First-principles data

formula	symmetry	theory	Lu spin magnetic moment m$_s$ [μ_B]	Fe spin magnetic moment m$_s$ [μ_B]	experiment
C15 LuFe$_2$	Fd$\bar{3}$m	r²SCAN0	0.57	3.16	ordered moment = 1.67 μB (for Fe, polarized neutron scattering)